At the DFT (r2SCAN) level, the (11-20) surface of YTaC2 (space group R-3m) (4.9 Å film) shows a work function of 3.50 eV.
According to PET-OMat-S (machine-learned potential), Al6Co2Ni (space group No. 162) has a VRH shear modulus G of 47.73 GPa, an E_VRH of 125.8 GPa, a max. Γ phonon freq. (computed cell) of 345.4 cm^-1, an E_mix (ref. Al2Ni and Al2Co, both P-3m1) of 7.825 meV/atom, a Poisson's ratio νH in the Hill approximation of 0.318 and a polycrystalline P-wave velocity of 6.260 km/s.
At the DFT-PBE level, RuCoAl2 (space group No. 4) shows a mean density of states in a window of roughly ±0.2 eV centred on EF of 0.756 states/eV per atom.
According to DFT-PBEsol, the (100) facet of FeCo2Ni3 (space group No. 12) (8.0-Å-thick slab) has a magnetic moment per atom of 1.36 μ_B/atom.
At the r2SCAN+D3(BJ) level, a two-dimensional crystal of Zr2SnPtS8 (space group No. 12) (thickness 1 layer) shows an IP of 6.68 eV.
At the MACE-MPA-0 (machine-learned potential) level, In4Ga2As3P3 (space group No. 1) shows a bulk elastic modulus of 62 GPa.
According to DFT-PBEsol, the (100) facet of C54-titanium disilicide (4.8-Å-thick slab) has a surface formation energy of 2.23 J/m^2.
At the DFT (r2SCAN) level, the (11-20) facet of delta-tungsten mononitride (space group No. 187) (8.5-Å-thick slab) shows a surface formation energy of 1.83 J/m^2.
At the DFT-PBEsol level, a neutral zinc antisite on the magnesium site (Zn_Mg) in Mg2HgZnO4 (space group No. 123) (pure-element reservoirs, 32-atom supercell) shows an energy of formation of 2.80 eV.
At the DFT-PBE level, Bi5Si3 (space group No. 221) shows a calculated band-gap energy of 0.00 eV.
At the DFT (r2SCAN) level, a neutral indium vacancy defect (Vac_In) (site 3 of 4) in In2AlN2P (space group No. 8) (pure-element reservoirs, 36-atom supercell) shows an energy of formation of 4.48 eV.
At the DFT-PBEsol level, B27 titanium monosilicide shows a ΔEf of -0.85 eV per atom. In the lab, it shows a formation enthalpy of -143 kJ/mol, or -0.741 eV/atom (mass spectrometry).
At the DFT-PBE level, the (100) facet of Si3CGe2 (space group No. 119) (7.3-Å-thick slab) shows a surface formation energy of 0.88 J/m^2.
According to DFT (r2SCAN), a neutral aluminum vacancy defect (Vac_Al) (next to 1 As and 3 P) in Al5P4As (space group No. 8) (30-site supercell) has a net μ_spin per cell of 3.002 μB and a highest spin magnetic moment among all atomic sites of 0.310 μB.
According to mBJ, MgCdB4H16 (space group No. 35) has an average electron effective mass of 0.81 mₑ.
According to PET-OMat-S (machine-learned potential), the (001) facet of nickel monosulfide (NiS) (space group No. 225) (14.0-Å-thick slab) has a surface formation energy of 0.19 J/m^2.
At the PBE+rVV10L level, Sc2PCl3 (space group No. 123) (remark: doubtful) shows a mean density of states in a window of roughly ±0.4 eV centred on EF of 0.292 states/eV per atom.
According to DFT-PBE, the (111) facet of Ru3Pt (space group No. 221) (4.4-Å-thick slab) has a work function of 5.25 eV.
According to DFT-PBE, the (0001) facet of RuIr2 (space group No. 164) (13.4-Å-thick slab) has a surface formation energy of 2.02 J/m^2.
According to DFT-PBEsol, Ti7CN6 (space group No. 166) has a ΔEf of -1.79 eV per atom.
At the revPBE level, the (001) facet of TiGeSi (space group No. 15) (10.8-Å-thick slab) shows a calculated band-gap energy of 0.00 eV.
At the HSE06@PBE level, the (11-20) facet of B2NP (space group No. 160) (8.7-Å-thick slab) shows a calculated band-gap energy of 1.11 eV.
According to DFT-PBEsol, the (11-20) facet of AuCuSn2 (space group No. 164) (4.2-Å-thick slab) has an average nearest-neighbor distance of 2.601 Å, a separation of the film's two opposite outermost atomic planes of 2.305 Å and a shortest interatomic distance d_min of 2.596 Å.
At the DFT-PBE level, a two-dimensional crystal of tantalum nickel selenide (Ta2NiSe5) shows a mean density of states in a window of roughly ±0.4 eV centred on EF of 0.262 states/eV per atom.